Simulation summary

r²SCAN run on Co2Pd3 (R-3m, no. 166) finished: G-modulus = 69 GPa, E = 182 GPa
the study of adsorption in HSE06 (starting from r2SCAN's structures) run on Mg3Nb6O11 (P-3m1, no. 164), (0001) slab finished: hydrogen adsorption energy calculated with the HSE06 hybrid functional = -0.84 eV
r²SCAN run on double perovskite Ba2CoWO6 finished: elongation ratio of the Wulff shape = 1, Wulff shape flatness = 1, surface energy weighted by Wulff facet area fractions = 0.993 J/m2, formation energy of a 5-nanometer particle = -2.514 eV/atom, Wulff shape sphericity Ψ = 0.94
HSE run on PdB12S11O54 (P1, no. 1) finished: calculated VBM–CBM gap = 2.52 eV
a hybrid's calculation of manganese's light (HSE06 ΔSCF on r2SCAN+U's structure, scaled to measurement) run on spinel cadmium aluminum oxide (Fd-3m, no. 227) finished: photon energy of Mn(II) emission = 2.4 eV
r²SCAN run on PuNiC2 (Amm2) finished: density = 10.69 g/cc, signed distance to the hull of all other phases (positive above) = -12 meV/atom, crystal binding energy relative to isolated atoms = 6.01 eV/atom, density of states at the Fermi level = 0.46 per eV per atom
r²SCAN run on TcBe3 (P4/mmm, no. 123) finished: density = 5.43 g/cc, signed distance to the hull of all other phases (positive above) = 54 meV/atom, crystal binding energy relative to isolated atoms = 4.70 eV/atom, density of states at the Fermi level = 0.29 per eV per atom
r²SCAN run on BaSrBiSbO6 (R3), (0001) surface (remark: perhaps lowered by a distortion) finished: surface energy σ = 0.81 J/m2